First-principles data

Ag1 Pd2 Ra2 (space group No. 71) by DFT-PBEsol -> ωln 6.4 meV, λ⟨ω²⟩ 18 meV²
NaNiSe (space group P4/nmm) by DFT-r2SCAN -> ΔHf -0.6 eV per atom
At1 Cd1 I1 O6 (space group No. 19) by r2SCAN+D4 (remark: without LO-TO splitting) -> highest Γ-point phonon frequency 779 cm⁻¹
Ca2AuAs (space group Fm-3m) by DFT-r2SCAN -> magnetization M 0.0 μB per atom
CaAgF3 (space group R-3) by DFT-HSE06 -> calculated energy band gap 4.2 eV
LiCm2HO3 (space group No. 71) by DFT-r2SCAN -> ρ 11.53 g/cm³, decomposition energy (negative if stable) 9 meV/atom, cohesive energy (E_coh) 5.50 eV per atom
As2 B1 Cu1 K2 (space group No. 63) by DFT-r2SCAN -> ρ 2.80 g/cm³, cohesive energy (E_coh) 3.15 eV per atom
barium perrhenate (space group No. 148) by DFT-r2SCAN -> magnetization M 0.0 μB per atom
Mo1 O6 Pb2 Zn1 (space group No. 160) by DFT-r2SCAN -> atomic volume 13 Å³ per atom
Cd1 Ge1 Te4 Tl2 (space group No. 121) by r2SCAN+rVV10 -> minimum optical phonon frequency at q = 0 27 cm⁻¹, maximum phonon frequency ω_max at Γ (with NAC) 225 cm⁻¹
Re2 Ti1 V1 (space group No. 225) by DFT-r2SCAN -> ΔHf -0.5 eV per atom
magnesium metagermanate (space group No. 155) by DFT-r2SCAN -> ρ 5.02 g/cm³, cohesive energy (E_coh) 5.10 eV per atom; vs experimental value: MgGeO3 (ilmenite, R-3): density = 4.97 g/cm³
Mo1 Ru1 Zr2 (space group No. 225), wavelength: 633, thickness: 10 by r2SCAN, from the optical spectrum -> free-carrier plasma energy 7.11 eV
C1 Ca2 N1 Ni2 (space group No. 123) by r2SCAN+rVV10 -> magnetization M 0.0 μB per atom
Ca4 O6 Si1 (space group No. 167) by DFT-r2SCAN -> ρ 3.62 g/cm³, decomposition energy (negative if stable) 164 meV/atom, cohesive energy (E_coh) 5.85 eV per atom
KNaLi12S7 (space group I4mm) by DFT-HSE06 -> calculated energy band gap 4.0 eV
InSBr (space group R3m) by DFT-HSE06 -> calculated min. direct gap 3.21 eV
Br4 Nb2 O3 (space group No. 5) by r2SCAN+rVV10 -> ρ 4.26 g/cm³, decomposition energy (negative if stable) 21 meV/atom, cohesive energy (E_coh) 5.02 eV per atom
C2 N1 Th3 (space group No. 164) by DFT-PBEsol -> ρ 11.19 g/cm³, DOS(EF) 0.43 per eV per atom
Br1 Lu1 (space group No. 166) by r2SCAN+rVV10 -> ρ 7.49 g/cm³, decomposition energy (negative if stable) 27 meV/atom, cohesive energy (E_coh) 4.38 eV per atom, DOS(EF) 0.43 per eV per atom
Zn2MoO4F2 (space group C2) by r2SCAN+rVV10 -> atomic volume 11 Å³ per atom
La1 Sn1 (space group No. 63) by DFT-r2SCAN -> ρ 6.63 g/cm³, decomposition energy (negative if stable) -21 meV/atom, cohesive energy (E_coh) 4.52 eV per atom, DOS(EF) 0.72 per eV per atom
orthorhombic dicalcium silicide by DFT-r2SCAN -> ΔHf -0.5 eV per atom; vs experimental value: formation enthalpy = -168 kJ/mol (powder, 298 K, Knudsen effusion mass spectrometry and microbalance)
ScOs2Si2 (space group I4/mmm) by DFT-r2SCAN -> highest Γ-point phonon frequency without LO–TO splitting 495 cm⁻¹, min. optical phonon freq. 131 cm⁻¹, in-phase vibration frequency of Sc and its periodic replicas 139 cm⁻¹
Br3 Cd1 P1 Zn2 (space group No. 6) by a fit to the RPA's screening (on r2SCAN's bands) -> inverse screening radius 1.19 Å⁻¹
Ca1 Os1 Si3 (space group No. 107) by DFT-r2SCAN -> ΔHf -0.4 eV per atom
BaAg2Sn2 (space group I4/mmm) by DFT-r2SCAN -> magnetization M 0.0 μB per atom
Ba1 O5 Si1 Sr2 (space group No. 140) by DFT-r2SCAN -> magnetization M 0.0 μB per atom
Zr2SnB2 (space group P-6m2) by a learned potential, at 300 K with vibrations, on a structure that the potential relaxed and DFT didn't -> mean atomic volume at T = 300 K from a machine-learned force field with lattice vibrations 14.97 Å³ per atom
D023-ZrGa3 by DFT-r2SCAN -> rms group velocity of electrons at the Fermi energy 8.57 10⁵ m/s
B3 La2 N3 (space group No. 44) by DFT-r2SCAN -> magnetization M 0.0 μB per atom
C1 Cs1 K1 O3 (space group No. 194) by G0W0 from r2SCAN (with r2SCAN's spin-orbit coupling added) -> calculated minimum direct band gap (G0W0+SOC) 7.37 eV, calculated G₀W₀+SOC gap difference Eg(direct) − Eg(fundamental) 0.00 eV